{"compound": "tetragonal GaAs (gallium monoarsenide)", "space_group": "P42/mnm", "method": "SCAN+rVV10", "theoretical direct band gap [eV]": 0.771, "observed": "GaAs (sphalerite, F-43m): band gap = 1.42 eV (298 K)"}
{"compound": "triclinic Ba3As2P4N8O6", "space_group": "P-1", "system": "-2.4% [001] uniaxial strain", "method": "r2SCAN meta-GGA", "total (electronic + ionic) dielectric constant": 11.1}
{"compound": "orthorhombic BeHg4S4Te", "space_group": "Imm2", "method": "PET-MAD-S 1.6 (machine-learned potential)", "remark": "without LO-TO splitting", "highest optical phonon frequency at Γ [cm-1]": 478}
{"compound": "rhombohedral AgAlS2 (silver thioaluminate)", "space_group": "R-3m", "system": "-3.6% uniaxial deformation along [1-100], cell otherwise fixed", "method": "MACE-MPA-0 (machine-learned potential)", "energy relative to the unstrained structure [meV atom⁻¹]": 7.679, "uniaxial normal stress (compression negative) [GPa]": -3.398}
{"compound": "wurtzite indium monoarsenide", "system": "+1% [11-20] uniaxial strain", "method": "PET-MAD-S 1.6 (machine-learned potential)", "energy relative to the unstrained structure [meV atom⁻¹]": 0.646, "uniaxial normal stress (compression negative) [GPa]": 0.732}
{"compound": "bct elemental silicon", "space_group": "I4/mmm", "system": "P = 4 GPa", "method": "GW (G0W0@r2SCAN)", "theoretical direct band gap [eV]": 0.917, "observed": "Si (Fd-3m) at ambient pressure: smallest direct gap = 3.48 eV"}
{"compound": "monoclinic Ba5SeS3Te", "space_group": "Cm", "method": "WC", "remark": "doubtful: it includes the strain energy of another functional's geometry", "E_form [eV per atom]": -2.01}
{"compound": "trigonal Al2LaSi2", "space_group": "P-3m1", "method": "PBEsol+D3", "electronic density of states near the Fermi level (within about 0.2 eV) [states/eV per atom]": 0.380}
{"compound": "Mg2Si", "space_group": "Fm-3m", "system": "-2% biaxial strain in the (111) plane", "method": "r2SCAN meta-GGA", "remark": "without LO-TO splitting", "highest optical phonon frequency at Γ [cm-1]": 313, "observed": "unstrained Mg2Si (Fm-3m): highest zone-centre phonon = 266.9 cm⁻¹ (300 K, infrared-active TO mode)"}
{"compound": "orthorhombic Zr2ScN3", "space_group": "Immm", "method": "rSCAN", "E_form [eV per atom]": -2.11}
{"compound": "AlN", "space_group": "F-43m", "system": "-3% uniaxial strain along [110]", "method": "G0W0+BSE", "index of refraction n at a wavelength of 589 nm accounting for electron-hole attraction": 2.191, "observed": "unstrained AlN (P63mc): refractive index = 2.15 (infrared)"}
{"compound": "monoclinic La6P2Se3S", "space_group": "C2", "method": "HSE06 hybrid DFT", "electronic density of states near the Fermi level (within about 0.4 eV) [states/eV per atom]": 0.368}